Computed values

## ScIn₃Te₆ in R3
DFT (PBEsol) results
computed band gap: 0.0 eV

## K₄CdP₂ in R3̄m
M06-2X results
computed band gap: 2.9 eV

## AgIn₂NiSb₂ in F222
HSE06 hybrid DFT results
computed band gap: 0.0 eV

## chalcopyrite zinc germanium arsenide in I4̄2d, at 2 GPa
DFT (PBEsol) results
computed band gap: 0.3 eV
experiment: ZnGeAs2 (I-42d) at ambient pressure: band gap = 1.15 eV

## Ag₂CuAl₃ in P3m1
DFT (PBEsol) results
computed band gap: 0.0 eV

## CaSn₃PbS₅ in Imm2
HISS results
computed band gap: 0.6 eV

## CsIrTe₂ in R3̄m, +1.5% uniaxial strain along [0001]
HSE06 hybrid DFT results
computed band gap: 1.6 eV

## D03 triiron aluminide, +2% biaxial strain in the (001) plane
HSE12s results
computed band gap: 0.0 eV
experiment: unstrained Fe3Al (Fm-3m): band gap = 0 eV (metallic, no gap)

## HgGa₂S₂Se₂ in C2, at 3 GPa
evGW0@r2SCAN results
computed band gap: 2.6 eV

## Pb₂ZnSn₂S₅ in R3̄m
r2SCAN meta-GGA results
computed band gap: 0.0 eV

## Zn2TiSnO6 in R3
PBE0+SOC results
computed band gap: 5.3 eV

## BaCaMo₄O₈ in Amm2, +3.6% uniaxial strain along [001]
AM05 results
computed band gap: 0.0 eV

## θ-Al2Cu in I4/mcm
AM05 results
computed band gap: 0.0 eV
experiment: band gap = 0 eV (Al2Cu type, a metal, no gap)

## Mg₂ZnCdPt₂O₈ in Imm2, +1% uniaxial strain along [010]
HSE06 hybrid DFT results
computed band gap: 2.7 eV

## anhydrite (calcium sulfate)
HSE06 hybrid DFT results
computed band gap: 8.1 eV

## LiBaF₃ (lithium barium fluoride) in Pm3̄m
HSE06 hybrid DFT results
computed band gap: 8.8 eV
experiment: optical gap = 10.08 eV (single crystal, VUV absorption edge)